Calculated properties

formula	space group	case	functional	remark	result	experiment
KAuCl4	P21/c	-	HSE06@PBE	doubtful	calculated maximum bandgap in the neighbourhood of the Fermi energy 2.819 eV	-
Hf2SnS6	P-3m1	-	PBE+D3(BJ)	-	calculated maximum bandgap in the neighbourhood of the Fermi energy 0.910 eV; calculated ε(lowest unoccupied) − ε(highest occupied) 0.910 eV	-
Sn3GeO8	Pmm2	neutral Sn vacancy (site 6 of 6), 24-atom cell	mBJ	doubtful	calculated maximum bandgap in the neighbourhood of the Fermi energy 1.655 eV	-
cubic perovskite barium lithium fluoride	-	-	r2SCAN meta-GGA	-	calculated maximum bandgap in the neighbourhood of the Fermi energy 7.397 eV; calculated ε(lowest unoccupied) − ε(highest occupied) 7.397 eV	band gap 9.8 eV
InGa2N3	P63mc	-	mBJ	-	calculated maximum bandgap in the neighbourhood of the Fermi energy 1.548 eV; calculated ε(lowest unoccupied) − ε(highest occupied) 1.548 eV	-
Cd4Zn2S3Se3	P3m1	neutral Se self-interstitial, 36 atoms/cell	PBEsol+D3	-	calculated maximum bandgap in the neighbourhood of the Fermi energy 0.364 eV; calculated ε(lowest unoccupied) − ε(highest occupied) 0.364 eV	-
Sb6SSe4Te4	Cm	-	optB88-vdW	-	calculated maximum bandgap in the neighbourhood of the Fermi energy 0.281 eV; calculated ε(lowest unoccupied) − ε(highest occupied) 0.281 eV	-
GeSi7	Amm2	-	r2SCAN meta-GGA	-	calculated maximum bandgap in the neighbourhood of the Fermi energy 0.721 eV; calculated ε(lowest unoccupied) − ε(highest occupied) 0.721 eV	-
NaInW2O8	P2	neutral W vacancy (4-fold site), 24-atom cell	HSE06+D3(BJ)-ATM	-	calculated maximum bandgap in the neighbourhood of the Fermi energy 4.636 eV; calculated ε(lowest unoccupied) − ε(highest occupied) 4.636 eV	-
GaSc2N3	P3m1	neutral Sc vacancy (site 3 of 4), 36-atom cell	HSE06 hybrid DFT	-	calculated maximum bandgap in the neighbourhood of the Fermi energy 0.557 eV; calculated ε(lowest unoccupied) − ε(highest occupied) 0.000 eV; total magnetization of the cell 3 Bohr magnetons; largest atomic spin magnetic moment 0.648 Bohr magnetons	-
ScBi2FeO6	R3	neutral Bi-site vacancy (site 2 of 2), 30 atoms/cell	GGA-PBEsol	not the ground state; doubtful: the cell may not be fully relaxed	calculated maximum bandgap in the neighbourhood of the Fermi energy 0.284 eV	-
chromium silicon tritelluride	R-3	-	HSE06 hybrid DFT	-	calculated maximum bandgap in the neighbourhood of the Fermi energy 0.772 eV; calculated ε(lowest unoccupied) − ε(highest occupied) 0.772 eV; largest atomic spin magnetic moment 3.486 Bohr magnetons	band gap 0.4 eV (layered rhombohedral R-3, single crystal, 300 K, UV-visible absorption), ordered moment 2.86 μB (layered rhombohedral, single crystal, for Cr, 2 K, dc magnetization)
GeSi2N4	Pm	C replacing N (site 5 of 8), substitution level 1/16	HSE06@PBE	-	calculated maximum bandgap in the neighbourhood of the Fermi energy 2.634 eV; calculated ε(lowest unoccupied) − ε(highest occupied) 1.913 eV; total magnetization of the cell 1 Bohr magnetons; largest atomic spin magnetic moment 0.224 Bohr magnetons	-
BaSiN2	P21/c	C replacing N (4-fold site), substitution level 1/16	HSE06@PBE	-	calculated maximum bandgap in the neighbourhood of the Fermi energy 2.219 eV; calculated ε(lowest unoccupied) − ε(highest occupied) 1.365 eV; total magnetization of the cell 1 Bohr magnetons; largest atomic spin magnetic moment 0.184 Bohr magnetons	undoped BaSiN2 (Cmce): band gap 4.1 eV (powder, diffuse reflectance)
SiO2	C2	neutral Si interstitial, 24-atom cell	revPBE	-	calculated maximum bandgap in the neighbourhood of the Fermi energy 3.090 eV; calculated ε(lowest unoccupied) − ε(highest occupied) 3.090 eV	undoped SiO2 (quartz, P3121): band gap 9.0 eV (approximate)
beta-trisilicon tetranitride	-	O replacing N (site 2 of 2), substitution level 1/16	DFT-LDA	-	calculated maximum bandgap in the neighbourhood of the Fermi energy 3.553 eV; calculated ε(lowest unoccupied) − ε(highest occupied) 0.000 eV	undoped Si3N4 (amorphous): band gap 5.0 eV (approximate value)
In2Ga3AlP6	Cm	-	GGA-PBE	-	calculated maximum bandgap in the neighbourhood of the Fermi energy 0.917 eV; calculated ε(lowest unoccupied) − ε(highest occupied) 0.917 eV	-
Ga4PAs2Sb	Pmm2	neutral Sb antisite on the As site (site 2 of 2), 32 atoms/cell	GGA-PBEsol	-	calculated maximum bandgap in the neighbourhood of the Fermi energy 0.273 eV; calculated ε(lowest unoccupied) − ε(highest occupied) 0.273 eV	-
Cs2MnTe2	C2/c	K replacing Cs, substitution level 1/12	HSEsol	-	calculated maximum bandgap in the neighbourhood of the Fermi energy 2.917 eV; calculated ε(lowest unoccupied) − ε(highest occupied) 2.917 eV; total magnetization of the cell 0.000 Bohr magnetons; largest atomic spin magnetic moment 4.420 Bohr magnetons	-
Sc2AlN3	P21/m	neutral interstitial O, 24 atoms/cell	PBEsol0	-	calculated maximum bandgap in the neighbourhood of the Fermi energy 2.252 eV; calculated ε(lowest unoccupied) − ε(highest occupied) 2.252 eV	-
ZrTi3O8	C222	In substituting for Ti (site 1 of 2), 1 in 9	GGA-PBEsol	-	calculated maximum bandgap in the neighbourhood of the Fermi energy 2.105 eV; calculated ε(lowest unoccupied) − ε(highest occupied) 0.222 eV	-
Sn3S5Se	P3m1	neutral Se-on-S antisite (site 1 of 5), 36-atom cell	DFT-LDA	-	calculated maximum bandgap in the neighbourhood of the Fermi energy 0.677 eV; calculated ε(lowest unoccupied) − ε(highest occupied) 0.677 eV	-
CdHg5Te6	P31m	neutral Hg antisite on the Te site (site 2 of 3), 36 atoms/cell	rSCAN	-	calculated maximum bandgap in the neighbourhood of the Fermi energy 0.343 eV; calculated ε(lowest unoccupied) − ε(highest occupied) 0.000 eV	-
HfSSe	P-3m1	P substituting for S, 1 in 8	r2SCAN+D3(BJ)	-	calculated maximum bandgap in the neighbourhood of the Fermi energy 0.581 eV; calculated ε(lowest unoccupied) − ε(highest occupied) 0.000 eV	-
hafnium zirconate	Cmmm	-	WC	-	calculated maximum bandgap in the neighbourhood of the Fermi energy 3.587 eV; calculated ε(lowest unoccupied) − ε(highest occupied) 3.587 eV	-
W2MoS4Se2	-	Fe replacing W (next to 6 S) in a sheet, 16.7% Fe substitution	HSE03	doubtful: the run may have ended in a false, metastable or unconverged electronic or spin state	calculated maximum bandgap in the neighbourhood of the Fermi energy 0.421 eV; calculated ε(lowest unoccupied) − ε(highest occupied) 0.421 eV; total magnetization of the cell 1.961 Bohr magnetons; largest atomic spin magnetic moment 2.042 Bohr magnetons	-
In3Ga2AlP6	P3m1	neutral Al antisite on the In site (site 3 of 3), 36 atoms/cell	HSE06@PBE	doubtful	calculated maximum bandgap in the neighbourhood of the Fermi energy 1.582 eV	-
monoclinic bismuth antimonate	C2/c	neutral Bi antisite on the Sb site, 36 atoms/cell	GGA-PBE	-	calculated maximum bandgap in the neighbourhood of the Fermi energy 1.750 eV; calculated ε(lowest unoccupied) − ε(highest occupied) 1.750 eV	-
CdZnSeTe	R3m	-	revPBE	-	calculated maximum bandgap in the neighbourhood of the Fermi energy 1.031 eV; calculated ε(lowest unoccupied) − ε(highest occupied) 1.031 eV	-
GeSi2O6	C2	neutral O-site vacancy (site 3 of 3), 36 atoms/cell	mBJ	-	calculated maximum bandgap in the neighbourhood of the Fermi energy 7.042 eV; calculated ε(lowest unoccupied) − ε(highest occupied) 7.042 eV	-
LaScNb2O8	I-4	neutral interstitial Cu, 24 atoms/cell	r2SCANh	-	calculated maximum bandgap in the neighbourhood of the Fermi energy 1.860 eV; calculated ε(lowest unoccupied) − ε(highest occupied) 1.169 eV; total magnetization of the cell 1 Bohr magnetons; largest atomic spin magnetic moment 0.584 Bohr magnetons	-
Cd10SSe9	P1	neutral Se interstitial, 40-atom cell	PBE0@PBE	-	calculated maximum bandgap in the neighbourhood of the Fermi energy 1.940 eV; calculated ε(lowest unoccupied) − ε(highest occupied) 1.940 eV	-